tetragonal SrGaAlSe4 (strontium gallium aluminum selenide) [P4/nbm, #125] by HSE06 => theoretical Eg 2.76 eV
monoclinic AsSeCl [P2_1/m, #11], nanosheet, 1L by evGW0@r2SCAN => theoretical Eg 2.76 eV
ordered Ta0.8Nb0.2C, thin (001)-oriented layer, thickness ~9 Å, Hf replacing the outermost Ta atoms by HISS => theoretical Eg 0.00 eV
FeAu4 [I4/mmm], (101) surface, 8.4 Å film by HISS => theoretical Eg 0.00 eV
trigonal NaMgCuF6 (sodium magnesium copper fluoride) [P312, #149] by HISS => theoretical Eg 5.06 eV
triclinic Ba4In2Te3Se5 [P1, #1] by HSE06 => theoretical Eg 0.00 eV
rhombohedral strontium diiodide [R-3m, #166], nanosheet, 1L by LDA => theoretical Eg 3.94 eV
rhombohedral Ni-Cu-Al compound NiCu3Al3 [R3m, #160], (11-20) face, d_slab = 4.0 Å by LDA => theoretical Eg 0.00 eV
orthorhombic TeSe [P2_12_12_1, #19], (001) face, d_slab = 16.8 Å by HSE12s => theoretical Eg 0.95 eV; vs experiment: bulk Se0.5Te0.5 (alloy, P3121): optical gap = 0.75 eV (approximate, nominal composition, optical absorption)
tetragonal LuFe2Si2 (lutetium iron silicide) [I4/mmm, #139], (100) face, d_slab = 7.7 Å by PBEsol => theoretical Eg 0.00 eV
tetragonal Ta-W-Mo compound Ta3WMo2 [P4/mmm, #123], (110) face, d_slab = 9.0 Å by vdW-DF => theoretical Eg 0.00 eV
rhombohedral Sc-Pt-Cu-Zn compound Sc4Pt2CuZn [R-3m, #166], (11-20) face, d_slab = 9.2 Å by HISS => theoretical Eg 0.00 eV
FeRh2Ge (iron rhodium germanide), thin (100)-oriented layer, thickness ≈ 8 Å, indices referred to the ordered cell, Ru substituted for the outermost Fe by PBEsol => theoretical Eg 0.00 eV
tetragonal Ba-Mg-La compound Ba3Mg4La [P4/mmm, #123], (110) face, d_slab = 11.7 Å by HSEsol => theoretical Eg 0.00 eV
monoclinic Ag2GaS3 (silver gallium sulfide) [Cc, #9] by HSE06 => theoretical Eg 0.00 eV
tetragonal K2HgSnTe4 (potassium mercury tin telluride) [I-42m, #121] by PBEsol => theoretical Eg 0.32 eV
orthorhombic La-Ir-Ga compound La5IrGa2 [Pbam, #55], (100) face, d_slab = 7.9 Å by HSE12s => theoretical Eg 0.00 eV
monoclinic Y-Ag compound Y3Ag8 [C2/m, #12], (001) face, d_slab = 10.9 Å by HSE06 => theoretical Eg 0.00 eV
Heusler ErPd2Sn, (110) face, d_slab = 7.1 Å by PBEsol => theoretical Eg 0.00 eV; vs experiment: bulk ErPd2Sn (Fm-3m): band gap = 0 eV (a metal, no gap)
orthorhombic Cu2GeSe2Te [Imm2, #44], (100) face, d_slab = 4.0 Å by HSE06 => theoretical Eg 1.34 eV
monoclinic Co-Cu-Al compound CoCuAl [P2_1/m, #11], (100) face, d_slab = 11.5 Å by HSE06 => theoretical Eg 0.00 eV
CsMgInAs2 [C2/m], (010) surface, 4.4 Å film by HSE06 => theoretical Eg 1.89 eV
tetragonal Na2ZnSiSe4 [I-4, #82], (100) face, d_slab = 16.6 Å by HISS => theoretical Eg 3.64 eV
tetragonal TiCuSb (titanium copper antimonide) [I4/mmm, #139], (001) face, d_slab = 20.1 Å by LDA => theoretical Eg 0.00 eV